Calculated properties

Ti₂WIn (space group P4/mmm, tetragonal), +2% uniaxial strain along [110] / r²SCAN / mean transverse strain -0.581 %
Ga2PSb (space group Cm) / r2SCAN+D3(BJ) / formation energy -0.31 eV per atom
Te2AsPSe (space group C2/m) / PET-OMAD-S+D3(BJ) (machine-learned potential) / shear modulus (Hill average) 25.84 GPa / Young's modulus (Hill average) 67.19 GPa / highest zone-centre vibration of the computed cell 282.5 cm⁻¹ / Poisson's ratio (Hill average) 0.300
CuBC₄N₄ (space group P4̄3m, cubic), -1.5% uniaxial strain along [001] / optB88-vdW / energy relative to the unstrained cell 0.113 meV/atom / uniaxial stress, positive in tension -0.149 GPa
In₄Se₅S (space group Cm, monoclinic), +1.2% uniaxial strain along [010] / r2SCAN+D3(BJ) / calculated band gap 0.84 eV
TiIrGe (space group F-43m) / MN12-L / calculated band gap 0.00 eV [measured: TiIrGe (Pnma): band gap 0 eV (a metal, no gap)]
Mg2AlGa3O8 (space group R-3m), +4.5% shear strain between [11-20] and [1-100] / GGA-PBEsol / calculated smallest direct gap 3.453 eV
Ni₂AgSb (space group Fm3̄m, cubic) / r²SCAN / formation energy 0.06 eV per atom